Simulation summary

Calculations on MoPtNi2 [I4/mmm] with DFT (PBEsol) yield a bulk modulus of 270 GPa.
With WC, we obtain for Y8GaSe4S3 [R-3m] a density of states within about 0.4 eV of the Fermi level of 0.371 states/eV per atom.
Calculations on Zr5GaIn2 [I4/mcm] with DFT (r2SCAN) yield an energy of formation of -0.5 eV per atom.
Calculations on the (001) facet of TlAt [Fm-3m] (14.0 Å thick film) with HISS yield a computed band gap of 2.7 eV.
Calculations on Re substituting for Cu in MgCu2SiS4 [Pmn21] (1 in 8) with optB86b-vdW yield a net spin moment of the cell of 1.998 μB.
With DFT (r2SCAN), we obtain for the (100) facet of FrGaP [Immm] (5.8 Å thick film) a mean distance to the nearest neighbour of 2.695 Å, a distance between the film's outermost nuclei of 4.856 Å and a shortest distance between two atoms of 2.168 Å.
Calculations on Rh substituting for Cu in CaCuO2 [P4/mmm] (1 in 8) with vdW-DF-C09 (remark: doubtful: it includes the strain energy of another functional's geometry) yield a substitution energy of 0.8 eV.
With MS0, we obtain for the (010) facet of CsVCl6 [C2/m] (17.2 Å thick film) an ionization potential of 7.4 eV.
Calculations on Pd2CuSn4 [C2/m] with DFT (PBEsol) yield a volume of 20 Å³ per atom.
With DSH, we obtain for neutral V_O in TeO3 [P6_322] (calculated in a cell of 48 atoms) a computed widest gap near the Fermi level of 1.775 eV and a computed gap between filled and empty levels of 1.775 eV. Experiment gives undoped TeO3 (VF3-type rhombohedral (phase I, beta-TeO3), R-3c) a band gap of 3.25 eV (powder).
With MS1, we obtain for the (001) facet of RbBeI3 [C2/m] (18.0 Å thick film) an ionization potential of 6.0 eV.
Calculations on the (0001) facet of Ba3AlN3 [P6_3/m] (11.1 Å thick film) with HISS yield an ionization potential of 3.3 eV.
Calculations on Ti3FeAl3Si2 [P31m] with DFT (LDA) yield a density of states within about 0.4 eV of the Fermi level of 0.763 states/eV per atom.
With DFT (PBEsol), we obtain for a vanadium-for-Nb substitution in NbPdSi [Pnma] (V doping level: 25%) a density of states within about 0.4 eV of the Fermi level of 0.641 states/eV per atom.
Calculations on neutral V_Fr in FrRb2Br3 [P-3m1] (calculated in a cell of 24 atoms) with revTPSS yield a net spin moment of the cell of 0.998 μB and a largest spin moment on one atom of 0.083 μB.
Calculations on a neutral O interstitial in CdZn6Se7 [R3m] (42-atom cell, from the pure elements) with DFT (r2SCAN) yield a defect formation energy of 0.1 eV.